DFT results

Calculations on CeNiSn [P6$_{3}$/mmc] with DFT (PBE) (remark: doubtful: the gap is so narrow that the bands may be crossed or inverted) yield a calculated VBM–CBM gap of 0.03 eV.
Calculations on ordered Ge$_{0.125}$Si$_{0.875}$C [Pm] (in the unit cell of SnSi$_{7}$C$_{8}$) with DFT (r2SCAN) yield an electron effective mass of 0.35 m₀.
Calculations on ordered AlAs$_{0.5}$Sb$_{0.5}$ [P3m1] with PBEsol0 yield a calculated VBM–CBM gap of 1.78 eV.
With DFT (PBEsol), we obtain for Pt$_{10}$Zn$_{3}$Sn$_{3}$ [Amm2] (+1.2% (100) biaxial strain) a cell volume per atom of 15.8 Å³ per atom.
With PET-OMAD-S (machine-learned potential), we obtain for Al$_{3}$P$_{3}$N$_{8}$ [R$\bar{3}$m] a K$_{0}$ of 277 GPa.
Calculations on ordered Hf$_{0.25}$Zr$_{0.75}$N [Cmmm] (+1.6% (010) biaxial strain) with vdW-DF-cx yield an average DOS within approximately ±0.2 eV of the Fermi level of 0.349 states/eV per atom.
With DFT (PBE), we obtain for ZrMoC$_{2}$ [R$\bar{3}$m] (P = 9 GPa) a cell volume per atom of 11.2 Å³ per atom.
Calculations on Si$_{2}$CGe [Cm] (-1% (001) biaxial strain) with DFT-LDA yield an average DOS within approximately ±0.2 eV of the Fermi level of 0.372 states/eV per atom.
Calculations on PtPdCl8 [Imm2] with DFT (PBE) yield a formation energy of -0.32 eV per atom.
Calculations on skippenite (Bi$_{2}$Se$_{2}$Te) [R$\bar{3}$m] (under uniaxial strain of +0.8% in the [11$\bar{2}$0] direction) with PET-MAD-S 1.6+D3(BJ) (machine-learned potential) yield an energy difference ΔE with respect to the unstrained lattice of 0.318 meV per atom and a tension-positive uniaxial stress of 0.404 GPa.
With DFT (r2SCAN), we obtain for KBiRu$_{2}$O$_{6}$ [Imm2] (uniaxially strained by -4.5% along [001], zero transverse strain) an average DOS within approximately ±0.2 eV of the Fermi level of 0.259 states/eV per atom, an electron spin polarization in an energy window around E$_{F}$ of -96.93 %, a maximum site-projected spin moment of 1.389 μ_B and a tension-positive uniaxial stress of -14.05 GPa.
Calculations on InBSb$_{2}$ [P$\bar{4}$m2] with DFT (PBEsol) yield a K$_{0}$ of 62 GPa.
Calculations on WMo$_{2}$Si$_{6}$ [C222] (+0.75% (010) biaxial strain) with DFT (PBE) yield a cell volume per atom of 13.8 Å³ per atom.
Calculations on KLaCrO$_{3}$ [C2] (+2.4% equibiaxial strain in (001), other strain components zero) with hybrid DFT (HSE06) yield a maximum site-projected spin moment of 2.798 μ_B.
With DFT-LDA, we obtain for Au$_{4}$InBi [R3] (under uniaxial strain of -3% in the [0001] direction) (remark: doubtful) an energy difference ΔE with respect to the unstrained lattice of 4.894 meV per atom.
Measurements on ZnGa2Te4 (I-4) find a band gap of 1.35 eV (defect chalcopyrite, 298 K, structure uncertain). Calculations on defect chalcopyrite ZnGa$_{2}$Te$_{4}$ with HSE06@PBE yield a calculated lowest direct band-gap energy E$_{dir}$ of 1.856 eV.
When unstrained SiO2 (P42/mnm) is measured, the optical gap is 8.75 eV (single crystal, 290 K, optical absorption threshold). With GLLB-SC, we obtain for α-quartz SiO2 [P3221] (+2% biaxial strain in the (0001) plane) a calculated lowest direct band-gap energy E$_{dir}$ of 9.979 eV.
Calculations on Ca$_{2}$BiTaO$_{6}$ [I4/m] (P = 4 GPa) with DFT-LDA yield a cell volume per atom of 13.2 Å³ per atom.
Calculations on Eu6Co6P17 [I-43m] with PBE+U yield a maximum site-projected spin moment of 6.670 μ_B.
Calculations on Al2PAs [P3m1] (-2.4% uniaxial strain along [0001], other dimensions held) with DFT (PBEsol) yield a low-frequency dielectric constant of 11.0.
When LaAlO3 (Pm-3m) is measured, the volume is 11.11 Å³/atom (diffraction). With DFT (PBE), we obtain for LaAlO$_{3}$ [I4/mcm] a cell volume per atom of 11.1 Å³ per atom.
Calculations on Ba3SrHf2O8 [Amm2] with HSE06@PBE yield a calculated VBM–CBM gap of 5.25 eV.
Calculations on 2H-Au (+1% (11$\bar{2}$0) biaxial strain) with SevenNet-l3i5 (machine-learned potential) yield a minimum optical phonon frequency ω$_{min}$ at the Γ point (imaginary modes negative) of 25.24 cm^-1.
Calculations on WMoN2 [P-3m1] (+2% biaxial strain in the (0001) plane) with PET-OMat-S (machine-learned potential) yield a cell volume per atom of 10.4 Å³ per atom.